Computed values

ScAlAs₂ (P3m1, No. 156) by DFT (LDA) => K0 66 GPa
Mo₃Ni (Pm3̄m, No. 221) by MACE-MPA-0 (machine-learned potential) => K0 254 GPa
Heusler LuPd2In (Fm-3m) by DFT-PBEsol => K0 127 GPa
ScInN₂ (P4/mmm, No. 123), +3.6% [001]/[110] shear strain by DFT-PBEsol => K0 195 GPa
YCo₂Si₂ (I4/mmm, No. 139) by DFT-PBEsol => K0 159 GPa
Ta₂AgAl₅ (P4/mmm, No. 123) by DFT-PBEsol => K0 137 GPa
NaNO2 (Imm2), +0.75% shear strain between [010] and [100] by DFT-PBEsol => K0 27 GPa [lab value: unstrained NaNO2 (Imm2): bulk modulus 21.9 GPa (single crystal, X-ray diffraction in a diamond anvil cell)]
hcp hafnium (P6₃/mmc, No. 194), at p = 6 GPa by DFT-PBEsol => K0 135 GPa [lab value: Hf (hcp, P63/mmc) at ambient pressure: bulk modulus 109 GPa (polycrystal, 298 K)]
Nb₄CN₃ (P4/mmm, No. 123) by DFT-PBEsol => K0 330 GPa
RbO₃Cl (R3m, No. 160) by DFT-PBEsol => K0 16 GPa
half-Heusler TiPtGe, at p = 6 GPa by PET-OMAD-S (machine-learned potential) => K0 191 GPa
Cs₃KF₄ (Pm3̄m, No. 221) by DFT-PBEsol => K0 27 GPa
MgZn3O4 (Pm-3m) by PET-OMAD-S (machine-learned potential) => K0 173 GPa
HfMoN₂ (P6̄m2, No. 187) by DFT-PBEsol => K0 311 GPa
NaH (Fm-3m) by DFT-PBEsol => K0 24 GPa [lab value: bulk modulus 19.4 GPa (powder, high-pressure X-ray diffraction)]
B1 magnesium selenide, +3% uniaxial strain parallel to [110] by DFT-PBEsol => K0 61 GPa [lab value: MgSe (Fm-3m): bulk modulus 62.8 GPa (powder, energy-dispersive X-ray diffraction under pressure)]
Sc2NiPd (Fm-3m) by DFT-PBEsol => K0 122 GPa
TaTiC (P3m1, No. 156) by PET-OMat-S (machine-learned potential) (remark: doubtful: the cell is unstable against strain in DFT) => K0 184 GPa
H₂CdO₂ (P3̄m1, No. 164), -1% (0001) biaxial strain by PBE+D3(BJ) => K0 52 GPa [lab value: unstrained H2CdO2 (P-3m1): bulk modulus 37.6 GPa (powder, 300 K, X-ray diffraction in a diamond anvil cell)]
LiAg (R3̄m, No. 166) by PET-OMAD-S (machine-learned potential) => K0 48 GPa
L10 CuPd (P4/mmm) by PET-OMAD-S (machine-learned potential) => K0 168 GPa
CoRuAl₂ (P4/mmm, No. 123) by DFT-PBEsol => K0 206 GPa
HfWSi (P3m1, No. 156) by PET-MAD-S 1.6 (machine-learned potential) => K0 155 GPa
AgCuSn₂ (P3̄m1, No. 164) by DFT-PBEsol => K0 81 GPa
HfCo₂Si₂ (I4/mmm, No. 139) by DFT-PBEsol => K0 207 GPa
L12 AuCu3 (Pm-3m), at 12 GPa by DFT-PBEsol => K0 235 GPa [lab value: AuCu3 (Pm-3m) at ambient pressure: bulk modulus 152 GPa]
Al₃PAs₂ (I4̄m2, No. 119) by DFT (LDA) => K0 80 GPa
Mg₄AgAu₃ (Im3̄m, No. 229) by DFT-PBEsol => K0 89 GPa
zinc-blende CdTe (F-43m) by DFT (LDA) => K0 46 GPa [lab value: bulk modulus 42.1 GPa]
sulvanite Cu₃NbTe₄ by DFT-PBEsol => K0 36 GPa
ZrV₃ (Fm3̄m, No. 225) by DFT-PBEsol => K0 156 GPa
SrAlSiH (P3m1, No. 156), -1.5% (0001) biaxial strain by DFT-PBEsol => K0 61 GPa